DFT results

- ordered HfS0.5Se1.5 in Pm, no. 6: DFT (LDA) calculated band gap 0.4 eV [expt.: HfS0.5Se1.5 (alloy, P-3m1): band gap 1.35 eV (300 K, optical absorption edge)]
- Ba2Mg3O2Sb2 in I4/mmm, no. 139: evGW@r2SCAN calculated band gap 1.9 eV